{"formula": "TaMo₂SnSe₆S₂", "sg": "P6̄m2, no. 187", "xc": "PBE+D3(BJ)", "ρ [g/cm³]": 6.929, "average nearest-neighbour interatomic distance [Å]": 2.574, "cell parameter a [Å]": 3.334, "c-axis lattice parameter [Å]": 25.63, "average distance from S to its 3 nearest neighbors [Å]": 2.433, "average distance from Se to its 3 nearest neighbors [Å]": 2.634}
{"formula": "B1 AgCl(0 0 1) surface", "case": "d_slab = 8.4 Å", "xc": "DFT-PBEsol", "remark": "doubtful: it includes the strain energy of another functional's geometry", "γ_surf [J m⁻²]": 0.25}
{"formula": "CdZnO2", "sg": "P3m1", "case": "(11-20) surface, 6.8 Å film", "xc": "HSE03", "valence band maximum below the vacuum level [eV]": 6.54}
{"formula": "AlB2-type ScB₂(112̄0) surface", "sg": "P6/mmm, no. 191", "case": "d_slab = 6.3 Å", "xc": "DFT (LDA)", "work function φ [eV]": 3.76, "measured": "work function = 5 eV (single crystal, (11-20) face, synchrotron X-ray photoemission)"}
{"formula": "TiMoC", "sg": "I-4m2", "xc": "SevenNet-0 (machine-learned potential)", "ΔHf [eV atom⁻¹]": -0.64}
{"formula": "hexagonal Pd₂Si", "xc": "DFT-PBE", "remark": "doubtful: it includes the strain energy of another functional's geometry", "ΔHf [eV atom⁻¹]": -0.67, "measured": "formation enthalpy = -240 kJ/mol (298 K)"}
{"formula": "LiGaO₂", "sg": "I4₁/amd, no. 141", "xc": "SevenNet-l3i5 (machine-learned potential)", "V/N [A^3/atom]": 9.1, "measured": "LiGaO2 (Pna21): volume = 10.75 Å³/atom (diffraction)"}
{"formula": "HgTe", "case": "(110) surface slab, around 12 angstroms thick, outermost tellurium swapped out for selenium", "xc": "DFT-PBEsol", "CBM depth below vacuum [eV]": 4.86}